[r²SCAN] cubic AuCu4Hf (F-43m, no. 216), (001) biaxial strain, ε∥ = +2%, ε⊥ = 0: calculated band gap Eg = 0.00 eV
[HSE] L12 FePd3 (Pm-3m, no. 221), (110) biaxial strain, ε∥ = +4.5%, ε⊥ = 0: magnetic moment = 1.14 Bohr magnetons per atom; vs experiment: unstrained FePd3 (Cu3Au type, Pm-3m): saturation moment per atom = 1.09 μB (0 K, ordered state)
[GGA-PBEsol] tetragonal AgAl2LiS4 (I-4, no. 82), cell parameters taken from LiAgAl2Se4: calculated direct band gap = 2.253 eV
[r²SCAN] cubic Mg2NOSc6 (Fm-3m, no. 225) (remark: doubtful): electron-phonon coupling parameter = 0.116, electron mean free path (EMFP) at room temperature = 12.11 nm
[RPA@r2SCAN] cubic antiperovskite FLi3Se: formation energy from the elements = -2.08 eV per atom
[PET-OMAD-S (machine-learned potential)] chalcopyrite CuGaSe2, P = 1 GPa: cell volume per atom = 21.2 Å³/atom; vs experiment: CuGaSe2 (I-42d) at ambient pressure: volume = 21.76 Å³/atom (293 K, diffraction)
[SOGGA] TaNb2Au6Ga3 (Cmmm): electronic density of states near the Fermi level (within about 0.4 eV) = 0.497 states/eV per atom
[r2SCAN+D3(BJ)] trigonal CdPbSeTe (P3m1, no. 156), P = 4.5 GPa: calculated band gap Eg = 0.16 eV
[B3LYP] trigonal CdO6STi (P312, no. 149): calculated direct band gap = 4.173 eV, Hill-averaged shear modulus GH = 53.85 GPa, VRH Young's modulus = 143.0 GPa, elastic constant C11 = 312.7 GPa, elastic constant C12 = 163.2 GPa, elastic constant C13 = 62.49 GPa
[r²SCAN] YRhIn2 (Cmcm), -0.8% biaxial strain in the (100) plane: longest Y–X distance (X = first-shell neighbor) = 3.439 Å, εzz (z normal to the (100) plane) = 0.935 %
[r²SCAN] Co4Sb4TeSe3 (R3): formation energy from the elements = -0.23 eV per atom
[DFT-LDA] TaAu (P4/nmm), 4 + 4 superlattice: formation energy from the elements = -0.10 eV per atom
[MN15-L] tetragonal CuP2Si (I-42d, no. 122), cell parameters taken from CuGeP2: electronic density of states near the Fermi level (within about 0.2 eV) = 0.587 states/eV per atom
[HSE] A15 GeNb3, ε_[001] = +3%, uniaxial: calculated band gap Eg = 0.00 eV; vs experiment: unstrained GeNb3 (Pm-3n): band gap = 0 eV (a metal, no gap)
[r²SCAN] tetragonal Pd4S (P-42_1c, no. 114), ε_[100] = +1.2%, uniaxial: unit-cell parameter c = 5.584 Å, crystallographic density Dx = 10.17 g/cm³, average nearest-neighbor distance ⟨dNN⟩ = 2.353 Å, d_min(S–first shell) = 2.347 Å, longest S–X distance (X = first-shell neighbor) = 2.491 Å, average lateral strain = -0.424 %; vs experiment: unstrained Pd4S (P-421c): density = 10.27 g/cm³ (single crystal, 298 K); unstrained Pd4S (tetragonal, Pd4Se type, P-421c): a = 5.115, c = 5.59 Å
[rev-vdW-DF2] cubic Pt7Zn (Fm-3m, no. 225): cell volume per atom = 15.2 Å³/atom
[HSE] tetragonal LaOsSi3 (I4mm, no. 107), -1% equibiaxial strain in (001): calculated band gap Eg = 0.00 eV
[rVV10] monoclinic MgO3Sn (P2_1/m, no. 11), -3% equibiaxial strain in (001) (remark: without LO-TO splitting): highest phonon wavenumber at q = 0 (without LO–TO splitting) = 734 cm⁻¹
[GFN1-xTB (tight binding)] rhombohedral AlAsGaP (R3m, no. 160) (remark: without LO-TO splitting): highest phonon wavenumber at q = 0 (without LO–TO splitting) = 386 cm⁻¹
[B3PW91] tetragonal GeK2MgTe4 (I-42m, no. 121), cell parameters taken from K2MgSnTe4: calculated direct band gap = 1.987 eV
[WC] hexagonal AuGaZr (P6_3/mmc, no. 194) (remark: doubtful: it includes the strain energy of another functional's geometry): ΔE relative to F-43m = -36.69 meV atom⁻¹
[r²SCAN] monoclinic B6Ni5Pt (Cm, no. 8): mean interatomic distance between platinum and its 4 nearest neighbouring atoms = 2.140 Å, mean interatomic distance between nickel and its 4 nearest neighbouring atoms = 2.004 Å
[GGA-PBEsol] MgCo5 (P-62m), on the lattice of MgRh5: electronic density of states near the Fermi level (within about 0.2 eV) = 1.448 states/eV per atom, spin polarization around the Fermi energy = -78.52 %
[DFT-LDA] GeAlSbSe (P3m1): cell volume per atom = 26.4 Å³/atom
[HSE] monoclinic GeMo2Si3 (C2, no. 5) (remark: doubtful: it includes the strain energy of another functional's geometry): formation energy from the elements = -0.33 eV per atom
[GW (G0W0 from PBEsol)] CsBaF3 (R3c): calculated band gap Eg = 8.63 eV
[HSE] tetragonal Co5MnPt2 (I4/mmm, no. 139): magnetic moment = 1.86 Bohr magnetons per atom
[HSE] tetragonal CuSn2 (I4/mcm, no. 140), cell parameters taken from AgSn2: electronic density of states near the Fermi level (within about 0.2 eV) = 0.393 states/eV per atom
[GGA-PBEsol] tetragonal Al2Nb2Ti (P4/mbm, no. 127): cell volume per atom = 16.7 Å³/atom
[HSE] hexagonal InPd5 (P-62m, no. 189): formation energy from the elements = -0.45 eV per atom
[PBEsol+D3(BJ)] InAlPSb (Pmm2), -1% biaxial strain in the (001) plane: cell volume per atom = 26.0 Å³/atom
[DFT-LDA] tetragonal Al4CuNiRh6 (I4/mmm, no. 139) (remark: doubtful: it includes the strain energy of another functional's geometry): ΔE_mix vs. P4/mmm Rh3CuAl2 and P4/mmm Rh3NiAl2 = 0.272 meV atom⁻¹